Calculated properties

| compound | space group | case | theory | remark | result | experiment |
|---|---|---|---|---|---|---|
| InGa2PAs2 | #156 | - | r²SCAN | - | bulk modulus B 69 GPa | - |
| lead monoxide (PbO) | #131 | - | revPBE | - | theoretical bandgap 0.00 eV | PbO (tetragonal, P4/nmm): band gap = 1.9 eV (indirect) |
| fcc copper | - | - | PBE+D3(BJ) | - | average DOS within approximately ±0.2 eV of the Fermi level 0.288 states/eV per atom; Fermi-surface average of vF 11.96 10⁵ m/s | - |
| Si2CGe | I-42d | +2% biaxial strain in the (001) plane, other dimensions held | GFN1-xTB (tight binding) | - | strain energy per atom 10.97 meV atom⁻¹; mean in-plane normal stress in the tension-positive convention 5.237 GPa | - |
| Mg2AsI | R3m | +3% uniaxial strain along [11-20] | PBEsol | without LO-TO splitting | highest optical phonon frequency at Γ 342 1/cm | - |
| Na2HgI4 | #82 | +2% biaxial (001) strain at constant perpendicular cell length | PET-OMat-S (machine-learned potential) | - | strain energy per atom 1.527 meV atom⁻¹; mean in-plane normal stress in the tension-positive convention 0.244 GPa | - |
| rutile titania | - | - | LDA+U | - | average volume per atom 10.3 Å³ per atom | volume = 10.41 Å³/atom (diffraction) |
| ordered Ba0.5Sr0.5TiO3 | #225 | applied [001]–[110] shear of +1.12% | PBE | - | effective mass of electrons 0.60 m0 | - |
| Mg8S7Se | P3m1 | +0.5% uniaxial strain along [0001] | PET-OMat-S (machine-learned potential) | - | strain energy per atom 0.118 meV atom⁻¹; σ (uniaxial, tension positive) 0.333 GPa | - |
| ordered Ge0.5Si0.5O2 | #5 | P = 12 GPa | PBE | - | effective mass of electrons 0.51 m0 | - |
| CuPt-ordered Ga0.5Al0.5As | - | +2.4% biaxial strain parallel to (0001) | GFN1-xTB (tight binding) | - | average volume per atom 23.6 Å³ per atom | - |
| YTiO3 | #161 | - | LDA | - | minimum optical phonon frequency ω_min at the Γ point (imaginary modes negative) 162.8 1/cm | - |
| ordered W0.5Mo0.5S2 | #187 | -2.4% biaxial strain parallel to (0001) | LDA (VWN) | - | theoretical bandgap 0.79 eV | unstrained W0.5Mo0.5S2 (alloy, P63/mmc): band gap = 1.4 eV (photoluminescence at ambient conditions) |
| ordered In0.5GaAl0.5O3 | #8 | - | SevenNet-l3i5 (machine-learned potential) | - | G_VRH 63.77 GPa; aggregate Young's modulus Y (VRH) 166.9 GPa; Poisson's ratio (Voigt–Reuss–Hill average) 0.309; longitudinal acoustic velocity (polycrystalline average) 6.534 km s⁻¹; transverse acoustic velocity vT in polycrystalline form 3.437 km s⁻¹; Debye characteristic temperature from elastic data 505.4 K | - |
| HfZr2TiO8 | Pm | - | PBE | - | lattice parameter a 5.407 Å; b 3.455 Å; unit cell dimension c 7.634 Å; volumetric mass density 6.448 g/cm³; mean nearest-neighbour distance 2.033 Å; cell angle beta (conventional cell) 104.2 degrees | - |
| ordered Ga0.4Al0.6As | #160 | - | LDA | - | elastic constant C13 38.28 GPa; elastic constant C33 149.0 GPa; elastic constant C44 37.48 GPa; Poisson's ratio (Voigt–Reuss–Hill average) 0.261; theoretical Vickers hardness (Hv, empirical model) 6.433 GPa; longitudinal acoustic velocity (polycrystalline average) 5.460 km s⁻¹ | - |